First-principles data

SnZnMgSe₄ (I-4, No. 82) by DFT-PBEsol → energy of formation -0.64 eV/atom
ZrSiC₂ (R3m, No. 160), with the lattice vectors of TiSiC₂ by BLYP → mean electron mass 0.49 m_e
In2GaAlN4 (Pc), +1.6% biaxial strain in the (001) plane by DFT-PBEsol → volume 13.3 Å³/atom
Sn₂InCu (P-6m2, No. 187) by DFT-r2SCAN → volume 23.6 Å³/atom
Cr₂VTa₄N₇ (C2/m, No. 12) by DFT-HSE06 → net moment 0.46 μB/atom
Pt (Fm-3m) by DFT-PBE → density of states within about 0.2 eV of the Fermi level 1.856 states/eV per atom, mean Fermi velocity 4.092 10⁵ m/s, shear modulus (Hill average) 55.95 GPa, Young's modulus (Hill average) 156.2 GPa, elastic constant C11 307.4 GPa, elastic constant C12 221.5 GPa; vs measured: shear modulus 61 GPa (polycrystal, 291 K, pure, cast), Young's modulus 173 GPa (fcc, 293 K), C11 347 GPa (fcc), C12 250.7 GPa (cubic, single crystal)
Zr₅MoN₆ (P-6m2, No. 187), with the lattice vectors of HfZr₅N₆ by DFT-r2SCAN → mean distance to the nearest neighbour 2.273 Å, mean distance from the Mo site to its 6 nearest neighbours 2.235 Å
Pb2AlTaO6 (P4/mmm), +0.5% biaxial strain in the (001) plane by DFT-r2SCAN (remark: doubtful) → mean electron mass 0.45 m_e
CaFe2O4 (Cmcm), -1% uniaxial strain along [001] by DFT-PBEsol → net moment 1.00 μB/atom
BaAl4 (I4/mmm), +4.5% biaxial strain in the (001) plane by SevenNet-l3i5 (machine-learned potential) → volume 25.0 Å³/atom
AlGaSc₂Se₆ (R3, No. 146) by SCAN → theoretical smallest direct gap 1.599 eV
AlCuO₂ (P4/mmm, No. 123) by DFT (LDA) → energy of formation -1.54 eV/atom
RuW (P4/mmm, No. 123) by DFT-PBE → volume 14.9 Å³/atom
TiN (P6₃/mmc, No. 194), ε_[11-20] = +1%, uniaxial by CHGNet 0.3.0 (machine-learned potential) → volume 9.8 Å³/atom; vs measured: unstrained TiN (Fm-3m): volume 9.49 Å³/atom (diffraction)
Ni₉Mo₂Ti (R3m, No. 160), ε_[0001] = -0.5%, uniaxial by DFT-PBE → density of states within about 0.4 eV of the Fermi level 0.887 states/eV per atom
Cr₂FeS₂Se₂ (C2/m, No. 12), -0.8% (001) biaxial strain by vdW-DF-C09 → density of states within about 0.2 eV of the Fermi level 0.563 states/eV per atom, spin polarisation near the Fermi level 79.08 %, largest spin moment on one atom 2.951 μB